DFT results

In experiments on In (I4/mmm), the volume is 26.02 Å³/atom (diffraction). With r²SCAN+D4, we obtain for In (Pm-3m) a volume of 27.9 Å³/atom.
In experiments on Ga2O3 (C2/m), the volume is 10.44 Å³/atom (273 K, diffraction). Calculations on CaIrO3-type Ga2O3 with GFN1-xTB (tight binding) yield a volume of 10.3 Å³/atom.
With DFT (PBEsol), we obtain for SnCSi2O8 (P3m1) (under 4.5 GPa) a volume of 17.0 Å³/atom.
With LAK, we obtain for VSiC2 (P3m1) a volume of 11.1 Å³/atom.
With PET-MAD-S 1.6 (machine-learned potential), we obtain for Mg2AsTe2 (P63/mmc) a volume of 25.5 Å³/atom.
When Nb2O5 (C2/c) is measured, the volume is 11.91 Å³/atom (diffraction). Calculations on Nb2O5 (Pmm2) with MACE-MPA-0 (machine-learned potential) yield a volume of 13.1 Å³/atom.
With DFT (PBEsol), we obtain for Ni2Pt2SiGe3 (Pm) a volume of 14.3 Å³/atom.
Calculations on PtPdAu2 (P2/m) (+0.5% uniaxial strain along [001]) with EAM (force field) yield a volume of 15.8 Å³/atom.
With DFT (r2SCAN), we obtain for gamma-AlTi (P4/mmm) a volume of 16.0 Å³/atom.
Calculations on Bi2Ir (P21/c) with revPBE yield a volume of 26.0 Å³/atom.
With DFT-LDA, we obtain for Zn3PbSeSTe2 (Cm) a volume of 26.1 Å³/atom.
With SevenNet-0 (machine-learned potential), we obtain for SnS2 (I-42d) (remark: doubtful: it relaxed to a cell whose proportions differ from the given one's by over 8%) a volume of 30.7 Å³/atom.
Calculations on HfNCl (R-3m) with optB88-vdW yield a volume of 16.9 Å³/atom.
With DFT (PBEsol), we obtain for FePdAs2Se2 (P21) (at 5 GPa) a volume of 16.2 Å³/atom.
Experimentally, ZnV2O4 (Fd-3m) has a volume of 10.62 Å³/atom (diffraction). Calculations on ZnV2O4 (I41/amd) with DFT (PBEsol) yield a volume of 10.3 Å³/atom.
As measured, unstrained MoMgSr2O6 (P-1) has a volume of 12.27 Å³/atom (diffraction). With r²SCAN+D3(BJ), we obtain for double perovskite MoMgSr2O6 (I4/m) (under uniaxial strain of -2.4% in the [100] direction) a volume of 12.0 Å³/atom.
With DFT (r2SCAN), we obtain for BiRb3Cl6 (Fm-3m) a volume of 38.1 Å³/atom.
With SevenNet-l3i5 (machine-learned potential), we obtain for Ta5CN4 (R-3m) a volume of 10.9 Å³/atom.
Calculations on MoTiTe4 (C2/m) (under uniaxial strain of -2% in the [010] direction) with rev-vdW-DF2 yield a volume of 25.7 Å³/atom.
Experiment gives SnAuMg (F-43m) a volume of 21.95 Å³/atom (diffraction). With PET-OMAD-S (machine-learned potential), we obtain for half-Heusler SnAuMg a volume of 22.0 Å³/atom.
With PW91, we obtain for V2NbTaO10 (Amm2) ((001) biaxial strain, ε = +3%) a volume of 16.5 Å³/atom.
With AM05, we obtain for TaBaO3 (Pm-3m) a volume of 13.5 Å³/atom.
Calculations on Al2GaInNAs3 (Amm2) with DFT (PBEsol) yield a volume of 20.4 Å³/atom.
Measurements on unstrained Mn2Sr2O5 (Pbam) find a volume of 12.58 Å³/atom (diffraction). With MACE-MPA-0 (machine-learned potential), we obtain for Mn2Sr2O5 (Pbam) ((010) biaxial strain, ε = -0.75%) (remark: not the ground state) a volume of 13.2 Å³/atom.